Computed values

Q: What does DFT (LDA) give for Sn3N4 (space group I-43d)?
A: The V/N is 14.3 A^3/atom.

Q: What does DFT-PBE give for A-type O₃Pr₂ (space group P3̄m1) (-1% (101̄0) biaxial strain)?
A: The unit-cell edge length c is 5.946 angstrom, the density is 7.224 g/cc, the average nearest-neighbor distance is 2.369 angstrom, the d_min(Pr–first shell) is 2.306 angstrom, the first-shell Pr bond distance (max.) is 2.702 angstrom and the (101̄0) out-of-plane strain is 1.164 %.
Experimentally, unstrained O3Pr2 (P-3m1) has a = 3.85, c = 6 Å (powder X-ray diffraction). Experimentally, unstrained O3Pr2 (hexagonal, P-3m1) has a density of 7.07 g/cm³ (printed as relative density).

Task: estimate the GW (G₀W₀@PBE) result for InSc3N4 (space group P-6m2).
Answer: calculated smallest direct gap 1.992 eV

Task: estimate the DFT-PBE result for HNaO₇P₂Zn (space group P1̄) (+3% uniaxial deformation along [100], cell otherwise fixed).
Answer: average nearest-neighbor distance 1.574 angstrom, d_min(Na–first shell) 2.447 angstrom and first-shell Na bond distance (max.) 2.826 angstrom

Q: What does DFT (r2SCAN) give for Rb5NaSe3 (space group P-62m)?
A: The m_h* (harmonic average over directions) is 0.871 m_0.

Task: estimate the revPBE result for Ni₃Pd (space group P4/mmm) (ε_[110] = -1.2%, uniaxial).
Answer: net magnetization 0.59 μ_B/atom
Experiment gives unstrained Ni0.75Pd0.25 (alloy, Fm-3m) a saturation moment per atom of 0.59 μB.

Task: estimate the r2SCAN+D3(BJ) result for GaIn₂O₆Sc (space group R3) (-3.6% (0001) biaxial strain).
Answer: strain energy 36.40 meV/atom and direction-averaged in-plane stress σ_ip (positive for tension) -14.38 GPa

Q: What does DFT-PBE give for BaF₄Pb (space group R3̄m)?
A: The heat of formation is -3.10 eV/atom.